Simulation summary

Calculations on Ga2Al3Sb5 in No. 8 with N12 yield an atomic volume of 28.6 Å³/atom. Calculations on Mg5Zr2Ta2 in No. 71 with HSE06 yield an atomic volume of 21.4 Å³/atom. With HSE06, we obtain for MgZnLa2Sn2 in No. 71 an atomic volume of 27.6 Å³/atom. Calculations on Bi3SbS2Se2Te2 in No. 6 with rev-vdW-DF2 yield an atomic volume of 29.7 Å³/atom. Calculations on NaLiCa2Tl2Sn2 in P-4m2 with r2SCAN yield an atomic volume of 26.5 Å³/atom. With MACE-MPA-0 (machine-learned potential), we obtain for Pd2AuBi4 in No. 166 an atomic volume of 25.8 Å³/atom. When CaAgP (P-62m) is measured, the volume is 19.93 Å³/atom (diffraction). With LDA, we obtain for CaAgP in P-62m an atomic volume of 18.6 Å³/atom. Calculations on MgCdHgZnS4 in No. 82 with HSE06 yield an atomic volume of 23.4 Å³/atom. With HSE06, we obtain for Ca2PbSnO6 in No. 14 an atomic volume of 12.9 Å³/atom. With MACE-MPA-0 (machine-learned potential), we obtain for InGa5Al2N4P4 in No. 1 an atomic volume of 16.1 Å³/atom. With r2SCAN, we obtain for AgInSn2 in No. 123 an atomic volume of 24.3 Å³/atom. Calculations on LiCuAg2ZrSe4 in No. 111 with SevenNet-0 (machine-learned potential) yield an atomic volume of 25.1 Å³/atom. With PET-OMat-S (machine-learned potential), we obtain for CuSn2 in No. 225 an atomic volume of 22.9 Å³/atom. With SevenNet-l3i5 (machine-learned potential), we obtain for Sr4Ag3AuBi4 in P-43m an atomic volume of 31.1 Å³/atom. With PET-OMat-S (machine-learned potential), we obtain for MgSc5Cu4Ni2 in No. 8 an atomic volume of 16.5 Å³/atom. Calculations on TiBr2Cl in Ama2 with r2SCAN+D3(BJ) yield an atomic volume of 26.8 Å³/atom.